Computed values

## HfCo5 [F-43m, No. 216]
r²SCAN results
E_form: -0.15 eV per atom

## Zr2Ti3Cr [R-3m, No. 166]
GGA-PBEsol results
volume per atom: 17.5 Å^3/atom

## davemaoite (CaSiO3) [Pm-3m, No. 221], -2.25% biaxial (001) strain at constant perpendicular cell length
rigid-ion Morse (force field) results
elastic strain energy: 16.58 meV atom⁻¹
average in-plane stress (tensile positive): -12.99 GPa

## PbSn2Mg2Te5 [I4mm, No. 107]
HSE results
volume per atom: 30.4 Å^3/atom

## Mg2GeO4 [C2/m, No. 12]
r²SCAN results
strong optical absorption onset E_onset at 10 μm⁻¹: 5.369 eV
optical reflectivity at a wavelength of 589 nm: 8.764 %
index of refraction n for 589 nm light: 1.841
extinction coefficient k at 589 nm: 0.000
index of refraction n for 193 nm light: 2.129
extinction coefficient k at 193 nm: 0.297
measured: Mg2GeO4 (spinel, Fd-3m): refractive index 1.768 (at 589 nm)

## BaFe2SnO6 [P4/mmm, No. 123]
r²SCAN+SOC results
net spin moment: 0.78 μ_B/atom

## NaCrS2 [P-3m1, No. 164], lattice fixed to that of NaCrSe2
HISS results
highest spin magnetic moment among all atomic sites: 3.099 μ_B
measured: unstrained NaCrS2 (O3-type layered, rhombohedral, R-3m): ordered moment 3 μB (for Cr, quoted experimental value)

## Cs2RbKCd4Sb4 [C2/m], at 4 GPa
r²SCAN results
distance from Cs to its farthest first-shell neighbor: 3.920 Å
relative volume change: -14.08 %

## Ge2ZnO3 [P21/m, No. 11]
r²SCAN+rVV10 results
hole effective mass (harmonic mean over directions): 0.945 m0

## PbCdSe2 [Pmmn, No. 59]
sX-LDA results
calculated E_g: 0.57 eV

## BaBi2Al2O7 [R32, No. 155], -3% uniaxial strain parallel to [0001]
M06-2X results
calculated lowest direct bandgap: 7.519 eV

## antiperovskite FeCo3N, [110] axis strained by +2.4%, remaining dimensions unchanged
PBEsol+DMFT results
largest screened d-shell local moment in the paramagnetic phase: 2.838 μ_B
largest equal-time local magnetic moment of any d shell: 2.953 μ_B

## Gd2BiO2 [I4/mmm], +4.5% shear strain between [100] and [001]
PBEsol+U results
calculated E_g: 0.00 eV

## Zr2TiSi2 [P4/mbm, No. 127]
OFR2 results
density of electronic states g(E) within roughly 0.2 eV on either side of the Fermi level: 0.981 states/eV per atom

## PbO [Fm-3m]
revTPSS results
volume per atom: 17.2 Å^3/atom
measured: PbO (P4/nmm): volume 19.84 Å³/atom (diffraction)

## Ga3Al2P4Sb [Imm2, No. 44], +1.5% (001) biaxial strain
evGW0@PBEsol results
calculated E_g: 1.44 eV

## Ge4Sb2S7 [R-3m, No. 166], -1% uniaxial strain parallel to [1-100]
rev-vdW-DF2 results
m_e*: 0.22 m0

## C34H24S2 [C2/c, No. 15]
r²SCAN+D4 results
volume per atom: 9.8 Å^3/atom
measured: volume 10.10 Å³/atom (93 K, diffraction)

## Ag2GeTe3 [Cmc21, No. 36], -4.5% (100) biaxial strain
HSE results
calculated E_g: 0.81 eV
measured: unstrained Ag2GeTe3 (phase not stated): band gap 0.25 eV (existence of the compound disputed)

## MnPd5As [P4/mmm, No. 123], -2% (001) biaxial strain
GGA-PBEsol results
remark: not the ground state
length of lattice vector a: 3.854 Å
cell parameter along the c axis: 7.029 Å
crystal density: 10.53 g cm⁻³
average nearest-neighbor distance: 2.544 Å
min. Pd–1NN distance: 2.471 Å
distance from Pd to its farthest first-shell neighbor: 3.093 Å

## Bi2O2Se [I4/mmm, No. 139], -0.75% uniaxial strain parallel to [100]
r²SCAN0 results
calculated lowest direct bandgap: 3.136 eV
elastic strain energy: 0.457 meV atom⁻¹
uniaxial stress (tension positive): -1.064 GPa

## Na2Li2MgZnTe4 [Cm, No. 8], +2.4% uniaxial strain parallel to [010]
PET-OMAD-S (machine-learned potential) results
volume per atom: 26.8 Å^3/atom

## ZrZn2Sb [I-4m2, No. 119]
HSE results
E_form: -0.38 eV per atom

## C6H18Si2Se [C2/c, No. 15]
rVV10 results
E_form: -0.27 eV per atom